SiC$_3$ (Imm2) (uniaxial [100] strain of +1%) was studied in GFN1-xTB (tight binding), where its average volume per atom equals 8.4 Å^3/atom.
germania (Pccn) was studied in rigid-ion Morse (force field), where its average volume per atom equals 16.9 Å^3/atom. When GeO2 (P42/mnm) is measured, the volume is 9.26 Å³/atom (diffraction).
Within GGA-PBEsol, the barium lead zirconium oxide BaPbZr$_2$O$_6$ (Amm2) is found to have an average volume per atom of 14.6 Å^3/atom.
Within GFN1-xTB (tight binding), ordered W$_{0.75}$Mo$_{0.25}$Se$_2$ (P$\bar{6}$m2) (external pressure of 4 GPa) is found to have an average volume per atom of 17.9 Å^3/atom.